First-principles data

DFT-PBE gives HfSSe [P2/m] (+0.75% biaxial strain in the (100) plane) a calculated E_gap of 0.5 eV.
HSE06@PBE gives MgSnZn2O4 [No. 111] (remark: doubtful: the step to a band edge, which was taken from another method's bands, may not hold here) a calculated E_gap of 1.5 eV.
GFN1-xTB (tight binding) gives wurtzite SiGe [No. 186] a calculated E_gap of 0.5 eV. Experiment gives Si0.5Ge0.5 (alloy, amorphous) an optical gap of 1.45 eV (film, hydrogenated a-Si,Ge:H, about 50 at.% Ge, glow discharge, Tauc plot).
DFT-PBEsol gives PdPtAl4 [No. 166] (under 7.5 GPa pressure) a calculated E_gap of 0.0 eV.
DFT (LDA) gives YGe2InTe5 [No. 156] (biaxially strained by -1% in the (0001) plane) (remark: doubtful: the gap is so narrow that the bands may be crossed or inverted) a calculated E_gap of 0.1 eV.
HSE06@PBE gives Ga2Al2P3As [Amm2] a calculated E_gap of 2.1 eV.
DFT-r2SCAN gives Cs2PbZnBr6 [No. 123] a calculated E_gap of 1.4 eV.
DFT-PBE gives CoCuGeSi [No. 6] a calculated E_gap of 0.0 eV.
DFT-PBE gives NaCl-type NaBr (under 1.5 GPa pressure) a calculated E_gap of 4.4 eV. Measurements on NaBr (NaCl structure, Fm-3m) at ambient pressure find a band gap of 7.5 eV (approximate value).
HSE06@PBE predicts that SiGe3O8 [No. 5] (biaxially strained by -0.8% in the (010) plane) has a calculated E_gap of 5.5 eV.
DFT-r2SCAN predicts that HfZr5N6 [No. 12] (under biaxial strain of +2% in the (100) plane, other dimensions fixed) has a calculated E_gap of 0.0 eV.
r2SCAN+rVV10 gives HfTiGe2 [No. 65] (+3% uniaxial deformation along [010], cell otherwise fixed) a calculated E_gap of 0.0 eV.
PBE+D3 predicts that Sm-type Li has a calculated E_gap of 0.0 eV. Experimentally, it has a band gap of 0 eV (a metal, no gap).
DFT-r2SCAN gives Y2CoGa8 [No. 123] a calculated E_gap of 0.0 eV.
HSE06@PBE predicts that MgZnO2 [No. 156] (under biaxial strain of +3% in the (0001) plane, other dimensions fixed) has a calculated E_gap of 3.4 eV. Experiment gives Mg0.5Zn0.5O (alloy) a band gap of 4.5 eV (film).
GLLB-SC predicts that beta-BiI has a calculated E_gap of 1.0 eV. Measurements on it find a band gap of 0.14 eV (ARPES on cleaved).